Simulation summary

formula & symmetry & system & experimental value & method & calculated E$_{gap}$ [eV] \\
\hline
CaIr$_{2}$B$_{2}$ & #70 & (010) facet, 6.9 Å film & - & PBEsol & 0.00 \\
SrY2Te4 & Cmcm & (010) surface, 14.2 Å film & - & HSE06 & 0.50 \\
Cd3Hg2S4Se & I-4m2 & - & - & HSE06 & 1.01 \\
Rh$_{6}$Zn$_{5}$B & #71 & (001) facet, 12.2 Å film & - & HISS & 0.00 \\
YAuO & P4/nmm & (100) surface, 9.5 Å film & - & SG4 & 0.23 \\
Ga$_{3}$Al$_{2}$N$_{2}$Sb$_{3}$ & #8 & (010) facet, 7.7 Å film & - & HSE06 & 1.59 \\
SrCaNF & #160 & (11$\bar{2}$0) facet, 10.8 Å film & - & PBEsol & 0.94 \\
BaAg4Zn4 & I4/m & (001) surface, 9.1 Å film & - & r2SCAN & 0.00 \\
VMoO$_{5}$ & #8 & (010) facet, 5.6 Å film & bulk VMoO5 (P4/n): band gap = 1.6 eV (photoacoustic spectroscopy) & HSE06 & 0.00 \\
Li$_{4}$SrBi$_{2}$ & #166 & (11$\bar{2}$0) facet, 4.8 Å film & - & HSE06 & 1.15 \\
Pd$_{2}$Al & #139 & (001) facet, 14.8 Å film & - & HISS & 0.00 \\
ordered Cd$_{0.4}$Zn$_{0.6}$S$_{0.4}$Se$_{0.6}$ & #160 & - & - & HSE06 & 1.74 \\